{"compound": "Ta2AgAl5", "space_group": "P4/mmm", "method": "r2SCAN+rVV10+SOC", "density of states within about 0.2 eV of the Fermi level [states/eV per atom]": 0.520}
{"compound": "zinc-blende cadmium oxide", "system": "at 12 GPa", "experiment": "CdO (Fm-3m) at ambient pressure: volume = 12.94 Å³/atom (diffraction)", "method": "PET-OMat-S (machine-learned potential)", "volume [Å³/atom]": 15.4}